| compound | symmetry | case | method | remark | result | experiment |
|---|---|---|---|---|---|---|
| Lu2Cu2SrPbSe6 | Amm2 | - | PBEsol | - | E_f -1.25 eV atom⁻¹ | - |
| monoclinic Cr2Y2B3 | C2/m | - | r²SCAN | - | volume 15.3 Å^3/atom | - |
| trigonal TeS2 (tellurium disulfide) | P-3m1 | - | PET-OMat-S (machine-learned potential) | doubtful: it includes the strain energy of another functional's geometry | E_f 0.10 eV atom⁻¹ | - |
| MoCu3 | Pmmn | - | PBEsol | - | volume 12.4 Å^3/atom | - |
| monoclinic VBaO3 | P2_1/m | - | PBEsol+DMFT | - | computed VBM–CBM gap 0.58 eV | - |
| tetragonal ordered TiSi0.5Ge0.5O4 | I-4m2 | - | PBEsol | - | volume 10.1 Å^3/atom | - |
| full-Heusler FeCo2Si | - | +1.5% uniaxial strain parallel to [111] | MGGAC | - | N(E) within ~0.2 eV of EF 0.164 states/eV per atom; average electron speed at the Fermi level 9.474 10⁵ m/s; spin polarization ratio near the Fermi energy 71.33 %; highest spin magnetic moment among all atomic sites 3.133 μB | unstrained FeCo2Si (L2_1 full Heusler, Fm-3m): ordered moment 2.6 μB (for Fe, 300 K, XMCD at L2) |
| rhombohedral Cd3BeS2Se2 | R3m | - | PET-OMAD-S (machine-learned potential) | - | bulk elastic modulus 59 GPa | - |